DFT results

According to rev-vdW-DF2, MnRuSe2 (space group P-4m2) has a unit-cell edge length a of 3.763 Å, a unit-cell edge length c of 5.627 Å, a crystal density of 6.542 g cm⁻³ and a ⟨dNN⟩ of 2.436 Å. According to DFT-PBEsol, NiPt3 (space group P4/nmm) has a unit-cell edge length a of 2.738 Å, a unit-cell edge length c of 14.83 Å, a crystal density of 19.24 g cm⁻³ and a ⟨dNN⟩ of 2.616 Å. According to DFT (r2SCAN), CoNiCuAl2 (space group P3m1) (pressurized to 3 GPa) has a unit-cell edge length a of 3.899 Å, a unit-cell edge length c of 4.824 Å, a crystal density of 6.147 g cm⁻³, a ⟨dNN⟩ of 2.362 Å, a shortest Cu–neighbor distance in the first coordination shell of 2.398 Å and a largest Cu–ligand distance in the first coordination shell of 2.771 Å. At the hybrid DFT (HSE06) level, LiCoC4O4 (space group P-43m) (pressurized to 8 GPa) shows a unit-cell edge length a of 5.296 Å, a crystal density of 1.989 g cm⁻³, a ⟨dNN⟩ of 1.267 Å, a shortest Co–neighbor distance in the first coordination shell of 1.687 Å, a largest Co–ligand distance in the first coordination shell of 1.687 Å and a ΔV/V0 of -14.33 %. As measured, LiCoC4O4 (P-43m) at ambient pressure has a = 5.542 Å (crystal structure determination). According to hybrid DFT (HSE06), Mg4ZnHgAs4 (space group P3m1) (uniaxial strain ε = -1.5% along [0001]) has a unit-cell edge length a of 4.227 Å, a unit-cell edge length c of 13.37 Å, a crystal density of 5.320 g cm⁻³, a ⟨dNN⟩ of 2.669 Å, a shortest Mg–neighbor distance in the first coordination shell of 2.585 Å and a largest Mg–ligand distance in the first coordination shell of 3.000 Å. At the DFT (r2SCAN) level, LaAg2O4 (space group I4_1/a) ((001) in-plane biaxial strain of +1.5%) shows a unit-cell edge length a of 6.176 Å, a unit-cell edge length c of 10.29 Å, a crystal density of 7.086 g cm⁻³, a ⟨dNN⟩ of 2.138 Å, a shortest Ag–neighbor distance in the first coordination shell of 2.069 Å and a largest Ag–ligand distance in the first coordination shell of 2.080 Å. According to hybrid DFT (HSE06), HgAl2Po4 (space group I-4) has a unit-cell edge length a of 6.382 Å, a unit-cell edge length c of 12.23 Å, a crystal density of 7.268 g cm⁻³, a ⟨dNN⟩ of 2.763 Å, a shortest Hg–neighbor distance in the first coordination shell of 2.935 Å and a largest Hg–ligand distance in the first coordination shell of 2.935 Å. According to DFT-PBEsol, Mn2Rh5Cu (space group I4/mmm) (pressurized to 8 GPa) (remark: not the ground state) has a unit-cell edge length a of 5.258 Å, a unit-cell edge length c of 7.280 Å, a crystal density of 11.35 g cm⁻³, a ⟨dNN⟩ of 2.601 Å, a shortest Cu–neighbor distance in the first coordination shell of 2.601 Å and a largest Cu–ligand distance in the first coordination shell of 2.629 Å. According to DFT-PBEsol, MoCoNi2 (space group P4/mmm) has a unit-cell edge length a of 3.510 Å, a unit-cell edge length c of 3.706 Å, a crystal density of 9.903 g cm⁻³ and a ⟨dNN⟩ of 2.482 Å. At the DFT-PBEsol level, CsClF (space group I4/mmm) shows a unit-cell edge length a of 4.229 Å, a unit-cell edge length c of 18.66 Å, a crystal density of 3.729 g cm⁻³ and a ⟨dNN⟩ of 2.447 Å. According to rev-vdW-DF2, InGaSSe (space group P3m1) has a unit-cell edge length a of 3.835 Å, a unit-cell edge length c of 8.040 Å, a crystal density of 4.793 g cm⁻³ and a ⟨dNN⟩ of 2.524 Å. At the hybrid DFT (HSE06) level, ZnSnO3 (space group R-3c) shows a unit-cell edge length a of 5.309 Å, a unit-cell edge length c of 14.07 Å, a crystal density of 6.734 g cm⁻³ and a ⟨dNN⟩ of 1.954 Å. At the DFT-PBEsol level, CrV2MoO6 (space group R3) shows a unit-cell edge length a of 4.729 Å, a unit-cell edge length c of 14.80 Å, a crystal density of 6.009 g cm⁻³ and a ⟨dNN⟩ of 1.945 Å. At the hybrid DFT (HSE06) level, TeO3 (space group R-3c) (-0.8% uniaxial strain along [0001]) shows a unit-cell edge length a of 4.976 Å, a unit-cell edge length c of 12.90 Å, a crystal density of 6.322 g cm⁻³, a ⟨dNN⟩ of 1.903 Å, a shortest Te–neighbor distance in the first coordination shell of 1.903 Å and a largest Te–ligand distance in the first coordination shell of 1.903 Å. Experiment gives unstrained TeO3 (R-3c) a = 4.908, c = 13.061 Å (diffraction) and a density of 5.07 g/cm³. At the DFT (r2SCAN) level, Ca2NiO4 (space group I4/mmm) (no spin) shows a unit-cell edge length a of 3.688 Å, a unit-cell edge length c of 11.69 Å, a crystal density of 4.237 g cm⁻³ and a ⟨dNN⟩ of 1.987 Å. According to r²SCAN+D3(BJ), Mo2ReSSe5 (space group Cm) has a unit-cell edge length a of 5.676 Å, a lattice parameter b of 9.798 Å, a unit-cell edge length c of 6.679 Å, a crystal density of 7.489 g cm⁻³, a ⟨dNN⟩ of 2.456 Å and a cell angle beta (conventional cell) of 106.0 deg.